Calculated properties

At the r²SCAN+rVV10 level, CuPH2 (space group P4222) shows a formation energy from the elements of 0.05 eV atom⁻¹.

Experiment gives Na3AsS3 (P213) a volume of 22.45 Å³/atom (diffraction). At the r2SCAN level, trisodium trithioarsenite (space group R3c) shows a volume of 22.1 Å³/atom.

According to perturbation theory for the dielectric response (r²SCAN), potassium yttrium selenide (KYSe<sub>2</sub>) (space group R-3m) has a high-frequency dielectric constant ε<sub>∞</sub> used in the polaron model of 4.97.

At the r2SCAN level, the Cs-Au compound CsAu<sub>3</sub> (space group R-3) shows a solar absorptance of a flat surface of 51 %, a plasmonic FOM (−Re ε/Im ε) at 555 nm of 0.27, a R at 555 nm of 41 %, a T<sub>vis</sub> (daylight, 10 nm thick film) of 58 % and a reflectivity difference ΔR between polarisations at λ = 555 nm of 41 points.

At the HSE06 level, strontium diiodide (space group Fm-3m) shows a computed smallest direct band-gap energy E<sub>g</sub>,dir of 4.02 eV.

At the r2SCAN level, hafnium(IV) sulfide (space group R-3m) shows an effective electron mass m<sub>n</sub>* in the direction of lowest mass of 0.46 m_e, a m*<sub>e</sub> along the heaviest axis of 2.63 m_e, a m*<sub>DOS</sub>,e of 2.30 m_e, an interband spacing to the next-higher band at the electron band edge of 2.89 eV, a minimum CB to CB+1 separation ΔE<sub>min</sub> around the CBM of 2.58 eV and a minimum eigenvalue of the hole effective-mass tensor of 0.37 m_e.

At the HSE06 level, calcium lanthanum oxide (CaLa<sub>2</sub>O<sub>4</sub>) (space group Fd-3m) shows a computed electronic band gap of 5.27 eV.

At the r2SCAN level, thorium palladium germanide (ThPd<sub>2</sub>Ge<sub>2</sub>) (space group I4/mmm) shows a volume of 18.9 Å³/atom.